First-principles data

- monoclinic K₂FeCoSe₄ (C2, monoclinic): DFT (PBEsol) electronic density of states near the Fermi level (within about 0.2 eV) 0.490 states/eV per atom, spin polarization around the Fermi energy 84.61 %, maximum spin magnetic moment on a single atom 2.683 μB
- HfW2MoN4 (P-3m1): PET-MAD-S 1.6 (machine-learned potential) minimum optical phonon frequency ω_min at the Γ point (imaginary modes negative) 93.88 1/cm
- orthorhombic CdZn₃O₄ (Amm2, orthorhombic), biaxial ε_∥ = +4.5%, (001) plane: SevenNet-l3i5+D3(BJ) (machine-learned potential) (remark: without LO-TO splitting) highest Γ-point phonon frequency 518 1/cm
- monoclinic AlSbP₂Cl₂ (P2/m, monoclinic): DFT-LDA electronic density of states near the Fermi level (within about 0.2 eV) 0.244 states/eV per atom
- trigonal HfTa₃C₂P₂ (P3m1, trigonal): MACE-MPA-0 (machine-learned potential) minimum optical phonon frequency ω_min at the Γ point (imaginary modes negative) 49.47 1/cm
- cadmium iodide, sheet, biaxially strained in plane by +1.5%: DFT (PBEsol) theoretical minimum vertical band gap 2.672 eV
- CaCu5-type LaCo5 (P6/mmm), at 12 GPa: DFT (PBEsol) magnetization M 1.07 μ_B/atom; vs experimental value: LaCo5 (CaCu5 type, P6/mmm) at ambient pressure: saturation moment per atom 1.18 μB
- CuPt-ordered InAlP₂: GW (G0W0@PBEsol) theoretical energy gap 1.96 eV; vs experimental value: Al0.5In0.5P (alloy, F-43m): smallest direct gap 2.61 eV (film, 6e+17 carriers per cm³, p-type cladding layer in laser structure, photoreflectance)
- trigonal GaGe₂InTe₅ (P3m1, trigonal): r2SCAN meta-GGA theoretical energy gap 0.00 eV
- trigonal Sc₂BN₃ (P3̄m1, trigonal): DFT (PBE) (remark: doubtful: it includes the strain energy of another functional's geometry) formation enthalpy -0.72 eV per atom
- trigonal PdCo₂Si₆ (P3̄m1, trigonal): r2SCAN meta-GGA atomic volume 13.5 Å³/atom
- stishovite (silica) (P4₂/mnm, tetragonal): DFT (PBE) Hill shear modulus 201.6 GPa, Hill-averaged Young's modulus 484.2 GPa, C11 391.4 GPa, C12 164.4 GPa, C13 176.3 GPa; vs experimental value: shear modulus 220 GPa (stishovite), Young's modulus 536.2 GPa (stishovite), C11 453 GPa (stishovite (rutile structure), 298 K), C12 211 GPa (stishovite (rutile structure), 298 K), C13 192 GPa (single crystal, Brillouin scattering)
- ScGaN2 (Cm), -2.25% biaxial strain in the (001) plane, other dimensions held: DFT-LDA average electron effective mass 0.70 m0
- Al3PAsSb (P3m1): PBE+D3 C13 32.77 GPa, C33 135.7 GPa, C44 33.22 GPa, Poisson's ratio (Voigt–Reuss–Hill average) 0.256, H_V (empirical estimate) 5.756 GPa, longitudinal sound speed in the polycrystalline material 5.749 km/s
- cubic mercury telluride (F4̄3m, cubic): DFT-LDA lattice constant a 6.435 Å, density ρ 8.179 g cm⁻³, mean nearest-neighbour distance 2.787 Å; vs experimental value: a = 6.461 Å (zinc-blende), density 8.08 g/cm³ (single crystal, 298 K)
- trigonal Ti₂NbMoN₄ (P3m1, trigonal): WC electronic density of states near the Fermi level (within about 0.2 eV) 0.644 states/eV per atom
- tetragonal RuPb₂SbO₆ (P4/mmm, tetragonal), pressure: 4 GPa: r2SCAN meta-GGA electronic density of states near the Fermi level (within about 0.2 eV) 0.227 states/eV per atom
- trigonal MgZn₅O₆ (P3m1, trigonal), biaxial ε_∥ = -3%, (101̄0) plane: PET-OMAD-S (machine-learned potential) atomic volume 11.5 Å³/atom
- L12 Ni₃Fe (Pm3̄m, cubic): PET-OMat-S (machine-learned potential) longitudinal sound speed in the polycrystalline material 5.739 km/s, transverse sound velocity v_t of the polycrystalline aggregate 3.298 km/s, elastic Debye temperature θ_D 490.3 K; vs experimental value: Ni3Fe (phase not stated): Debye temperature 400 K (calorimetric, approximate value, specific heat)
- trigonal Sn₇Si₉ (P3m1, trigonal): DFT (PBE) formation enthalpy 0.20 eV per atom
- tetragonal gallium antimonide (P4/mmm, tetragonal): PBE+D3(BJ) theoretical energy gap 0.00 eV; vs experimental value: GaSb (F-43m): band gap 0.8 eV (80 K, optical absorption edge)
- In2B2PSbAs2 (C2): DFT (PBE) formation enthalpy 0.07 eV per atom
- tetragonal La₂RuAlO₆ (I4/m, tetragonal), +2.4% uniaxial deformation along [001]: HSE03 (remark: doubtful: the cells may be in different spin or electronic states, so their differences needn't come from the stated change) maximum spin magnetic moment on a single atom 0.634 μB
- ZnO (F-43m), -4.5% biaxial strain in the (110) plane: DFT-LDA minimum optical phonon frequency ω_min at the Γ point (imaginary modes negative) 426.9 1/cm
- monoclinic Bi₂CS (Cm, monoclinic): SevenNet-l3i5 (machine-learned potential) (remark: doubtful: this method may have relaxed the cell to another structure than the given one) formation enthalpy 0.61 eV per atom
- 2H-silicon carbide, wurtzite-type initial configuration: GFN1-xTB (tight binding) Hill shear modulus 132.9 GPa, Hill-averaged Young's modulus 327.2 GPa, C11 396.5 GPa, C12 121.8 GPa, C13 80.00 GPa; vs experimental value: SiC (hexagonal (α), P63mc): shear modulus 168.3 GPa (293 K); SiC (phase not stated): Young's modulus 480 GPa
- tetragonal CaCo₂Ge₂ (I4/mmm, tetragonal): DFT (PBEsol) electronic density of states near the Fermi level (within about 0.2 eV) 0.451 states/eV per atom, Drude ħω_p (rms average over x, y and z) 3.756 eV, ab-plane unscreened plasma frequency 3.311 eV, Drude plasma frequency for light polarized along c 4.516 eV, orientation-averaged ρλ product 16.77 10⁻¹⁶ Ω m², ab-plane ρ × λ 19.32 10⁻¹⁶ Ω m²
- rhombohedral PbAl₂ZrO₆ (R32, rhombohedral): MACE-MPA-0 (machine-learned potential) atomic volume 10.9 Å³/atom
- monoclinic Sn₅Ge₃ (Cm, monoclinic): r2SCAN meta-GGA electronic density of states near the Fermi level (within about 0.2 eV) 0.035 states/eV per atom
- SnGeSe2, sheet, +1.6% uniaxial strain in its plane, at right angles to a shortest lattice vector: CHGNet 0.3.0 (machine-learned potential) energy difference ΔE with respect to the unstrained lattice 0.267 meV/atom, in-plane uniaxial stress (+ tensile, − compressive) 0.109 N/m
- RhPtAl2 (C2/m): PET-OMat-S (machine-learned potential) Hill shear modulus 54.48 GPa, Hill-averaged Young's modulus 146.8 GPa, Poisson's ratio (Voigt–Reuss–Hill average) 0.348, longitudinal sound speed in the polycrystalline material 4.855 km/s, transverse sound velocity v_t of the polycrystalline aggregate 2.345 km/s, elastic Debye temperature θ_D 320.0 K
- AuBiS2 (P3m1): PET-OMAD-S (machine-learned potential) minimum optical phonon frequency ω_min at the Γ point (imaginary modes negative) 18.02 1/cm